crystal & space group & functional & result & observed \\
\hline
AuGa4AlSb6 & P3m1 & DFT-r2SCAN & volumetric mass density 5.895 g cm⁻³; mean nearest-neighbour distance 2.654 Å; unit-cell edge length a 4.326 Å; lattice constant c 21.44 Å; mean distance d_avg of the 4 nearest atoms from the Au site 2.681 Å & - \\
double perovskite caesium silver antimony bromide & Fm-3m & DFT-HSE06 & volumetric mass density 4.473 g cm⁻³; mean nearest-neighbour distance 3.044 Å; unit-cell edge length a 11.31 Å; mean distance d_avg of the 6 nearest atoms from the Sb site 2.798 Å & a = 11.158 Å (single crystal, single-crystal X-ray diffraction) \\
Nb3W2V intermetallic & P4/mmm & DFT-r2SCAN & volumetric mass density 11.71 g cm⁻³; mean nearest-neighbour distance 2.771 Å; unit-cell edge length a 3.208 Å; lattice constant c 9.607 Å; average first-shell bond length around the Nb site 2.918 Å & - \\
PbCu2SiSe2Te2 & C2 & DFT-HSE06 & volumetric mass density 6.085 g cm⁻³; mean nearest-neighbour distance 2.493 Å; unit-cell edge length a 9.512 Å; lattice constant c 6.376 Å; β (conventional cell) 128.7 deg; mean distance d_avg of the 12 nearest atoms from the Pb site 3.617 Å & - \\
Ta3Mo intermetallic & P2/m & DFT-r2SCAN & volumetric mass density 15.28 g cm⁻³; mean nearest-neighbour distance 2.784 Å; unit-cell edge length a 2.874 Å; cell parameter along the b axis 4.576 Å; lattice constant c 5.373 Å; β (conventional cell) 100.8 deg & - \\
NbRuCu intermetallic & I4mm & DFT-r2SCAN & volumetric mass density 9.806 g cm⁻³; mean nearest-neighbour distance 2.667 Å; unit-cell edge length a 3.246 Å; lattice constant c 8.278 Å; mean distance d_avg of the 10 nearest atoms from the Nb site 2.693 Å & - \\
hafnium zirconium carbide HfZr3C & Pm-3m & DFT-r2SCAN & volumetric mass density 7.845 g cm⁻³; mean nearest-neighbour distance 2.498 Å; unit-cell edge length a 4.614 Å; mean distance d_avg of the 6 nearest atoms from the C site 2.307 Å & - \\
La2Mn3CoGe4 & C222 & DFT-r2SCAN & volumetric mass density 6.808 g cm⁻³; mean nearest-neighbour distance 2.653 Å; unit-cell edge length a 5.942 Å; cell parameter along the b axis 10.94 Å; lattice constant c 5.942 Å; average distance between Mn and its 4 nearest neighbours 2.552 Å & - \\
potassium magnesium hafnium telluride K2MgHfTe4 & I-42m & DFT-HSE06 & volumetric mass density 4.650 g cm⁻³; mean nearest-neighbour distance 2.980 Å; unit-cell edge length a 8.819 Å; lattice constant c 7.268 Å; mean distance d_avg of the 4 nearest atoms from the Hf site 2.746 Å & - \\
NbMo intermetallic & Amm2 & DFT-r2SCAN & volumetric mass density 9.417 g cm⁻³; mean nearest-neighbour distance 2.773 Å; unit-cell edge length a 4.542 Å; cell parameter along the b axis 6.446 Å; lattice constant c 9.101 Å; mean distance d_avg of the 14 nearest atoms from the Nb site 2.973 Å & - \\
ordered Ba0.5Sr0.5Te & R3m & DFT-r2SCAN & volumetric mass density 4.873 g cm⁻³; mean nearest-neighbour distance 3.404 Å; unit-cell edge length a 4.766 Å; lattice constant c 24.95 Å; minimum distance from Sr to any other atom 3.360 Å & - \\
Zr2CuAl2 intermetallic & P4/mbm & DFT-r2SCAN & volumetric mass density 5.513 g cm⁻³; mean nearest-neighbour distance 2.608 Å; unit-cell edge length a 6.435 Å; lattice constant c 4.363 Å; mean distance d_avg of the 4 nearest atoms from the Cu site 2.479 Å & - \\
lithium vanadium telluride Li3VTe4 & P-43m & DFT-r2SCAN & volumetric mass density 3.391 g cm⁻³; mean nearest-neighbour distance 2.605 Å; unit-cell edge length a 6.582 Å; mean distance d_avg of the 4 nearest atoms from the Li site 2.756 Å & - \\
Ti4AsInN2 & P-6m2 & DFT-r2SCAN & volumetric mass density 6.231 g cm⁻³; mean nearest-neighbour distance 2.276 Å; unit-cell edge length a 3.141 Å; lattice constant c 12.76 Å; mean distance d_avg of the 12 nearest atoms from the As site 2.861 Å & - \\
strontium platinum phosphide Sr2PtP & Amm2 & DFT-r2SCAN & volumetric mass density 6.318 g cm⁻³; mean nearest-neighbour distance 2.741 Å; unit-cell edge length a 4.412 Å; cell parameter along the b axis 4.574 Å; lattice constant c 10.45 Å; mean distance d_avg of the 13 nearest atoms from the Sr site 3.507 Å & - \\
tantalum niobium carbide TaNb2C3 & P-6m2 & DFT-PBEsol & volumetric mass density 9.835 g cm⁻³; mean nearest-neighbour distance 2.255 Å; unit-cell edge length a 3.027 Å; lattice constant c 17.14 Å; mean distance d_avg of the 6 nearest atoms from the Nb site 2.259 Å & - \\
barium lanthanum tantalum oxide Ba2LaTaO6 & R-3 & DFT-r2SCAN & volumetric mass density 7.078 g cm⁻³; mean nearest-neighbour distance 2.184 Å; unit-cell edge length a 6.156 Å; lattice constant c 14.81 Å; mean distance d_avg of the 6 nearest atoms from the Ta site 2.002 Å & - \\
MnCo2Pb3 intermetallic & Cmmm & DFT-r2SCAN & volumetric mass density 10.53 g cm⁻³; mean nearest-neighbour distance 2.788 Å; unit-cell edge length a 5.548 Å; cell parameter along the b axis 9.519 Å; lattice constant c 4.747 Å; mean distance d_avg of the 6 nearest atoms from the Pb site 2.826 Å & - \\
sodium silver iodide Na2AgI3 & Immm & DFT-r2SCAN & volumetric mass density 4.644 g cm⁻³; mean nearest-neighbour distance 3.128 Å; unit-cell edge length a 4.479 Å; cell parameter along the b axis 6.357 Å; lattice constant c 13.43 Å; mean distance d_avg of the 6 nearest atoms from the I site 3.171 Å & - \\
Fe2CoNi3 intermetallic & P2/m & DFT-r2SCAN & volumetric mass density 8.714 g cm⁻³; mean nearest-neighbour distance 2.473 Å; unit-cell edge length a 4.333 Å; cell parameter along the b axis 2.489 Å; lattice constant c 6.126 Å; β (conventional cell) 90.07 deg & - \\
In2Ga2AsP3 & C2 & DFT-HSE06 & volumetric mass density 4.740 g cm⁻³; mean nearest-neighbour distance 2.430 Å; unit-cell edge length a 12.75 Å; cell parameter along the b axis 5.744 Å; lattice constant c 5.745 Å; β (conventional cell) 116.6 deg & - \\
TiCu2Sn intermetallic & I4/mmm & DFT-PBEsol & volumetric mass density 8.139 g cm⁻³; mean nearest-neighbour distance 2.722 Å; unit-cell edge length a 4.071 Å; lattice constant c 7.229 Å; mean distance d_avg of the 12 nearest atoms from the Cu site 2.774 Å & - \\
TaNbV2Al2 intermetallic & Imm2 & DFT-r2SCAN & volumetric mass density 7.688 g cm⁻³; mean nearest-neighbour distance 2.652 Å; average distance between Ta and its 16 nearest neighbours 3.014 Å; average distance between Nb and its 16 nearest neighbours 3.014 Å & - \\
ScZr3Al2 intermetallic & P-4m2 & DFT-r2SCAN & volumetric mass density 4.807 g cm⁻³; mean nearest-neighbour distance 2.884 Å; unit-cell edge length a 4.093 Å; lattice constant c 7.685 Å; mean distance d_avg of the 9 nearest atoms from the Al site 2.941 Å & - \\
platinum & Cmcm & DFT-PBEsol & volumetric mass density 21.41 g cm⁻³; mean nearest-neighbour distance 2.718 Å; unit-cell edge length a 2.718 Å; cell parameter along the b axis 4.728 Å; lattice constant c 4.710 Å; minimum distance from Pt to any other atom 2.718 Å & Pt (Fm-3m): density 21.4 g/cm³ (at STP) \\
magnesium zirconium oxide Mg2ZrO4 & C2/m & DFT-HSE06 & volumetric mass density 3.763 g cm⁻³; mean nearest-neighbour distance 1.982 Å; unit-cell edge length a 10.95 Å; cell parameter along the b axis 3.328 Å; lattice constant c 5.141 Å; β (conventional cell) 106.2 deg & - \\
potassium lithium cadmium telluride KLiCdTe2 & I-4m2 & DFT-PBEsol & volumetric mass density 4.550 g cm⁻³; mean nearest-neighbour distance 3.021 Å; unit-cell edge length a 4.495 Å; lattice constant c 14.94 Å; mean distance d_avg of the 4 nearest atoms from the Cd site 2.837 Å & - \\
Pt3STe3Se2 & R3 & r²SCAN+D3(BJ) & volumetric mass density 9.698 g cm⁻³; mean nearest-neighbour distance 2.559 Å; unit-cell edge length a 6.710 Å; lattice constant c 15.26 Å; average distance between Se and its 3 nearest neighbours 2.585 Å; average distance between Te and its 3 nearest neighbours 2.637 Å & - \\
Ba2Ca2SbTe2Cl & I4/mmm & DFT-HSE06 & volumetric mass density 4.203 g cm⁻³; mean nearest-neighbour distance 3.230 Å; unit-cell edge length a 6.592 Å; lattice constant c 13.95 Å; average distance between Ba and its 6 nearest neighbours 3.360 Å; average distance between Ca and its 6 nearest neighbours 3.375 Å & - \\
Zr4S7Te & R3m & DFT-r2SCAN & volumetric mass density 3.981 g cm⁻³; mean nearest-neighbour distance 2.595 Å; unit-cell edge length a 7.571 Å; lattice constant c 18.07 Å; mean distance d_avg of the 6 nearest atoms from the Zr site 2.616 Å & - \\
Ca4AuGa intermetallic & P4/mmm & DFT-r2SCAN & volumetric mass density 3.948 g cm⁻³; mean nearest-neighbour distance 3.126 Å; unit-cell edge length a 3.658 Å; lattice constant c 13.42 Å; average first-shell bond length around the Ca site 3.313 Å & - \\
BaMg4Ga2Sn & P4/mmm & DFT-r2SCAN & volumetric mass density 3.974 g cm⁻³; mean nearest-neighbour distance 2.870 Å; unit-cell edge length a 4.736 Å; lattice constant c 9.179 Å; mean distance d_avg of the 8 nearest atoms from the Sn site 2.931 Å & - \\